First-principles data

GFN1-xTB (tight binding) run on 2H-germanium, uniaxial strain ∥ [11-20]: -0.75% (remark: without LO-TO splitting) finished: top zone-centre optical mode = 234 cm^-1 [expt.: unstrained Ge (4-layer polytype, P63/mmc): highest zone-centre phonon 299 cm⁻¹ (powder, Raman)]
PET-OMat-S (machine-learned potential) run on KNbO3 in Pm-3m (remark: without LO-TO splitting) finished: top zone-centre optical mode = 462 cm^-1 [expt.: highest zone-centre phonon 826 cm⁻¹ (cubic, 710 K, LO3 mode, IR reflectance)]
PET-MAD-S 1.6 (machine-learned potential) run on Ta3VO10 in Pm, -0.75% biaxial strain in the (100) plane (remark: without LO-TO splitting) finished: top zone-centre optical mode = 1003 cm^-1
PBE run on 4H-silicon carbide, ε_biax = +3% in the (0001) plane, all other strains zero (remark: without LO-TO splitting) finished: top zone-centre optical mode = 861 cm^-1 [expt.: unstrained SiC (3-layer polytype, F-43m): highest zone-centre phonon 795 cm⁻¹ (Raman)]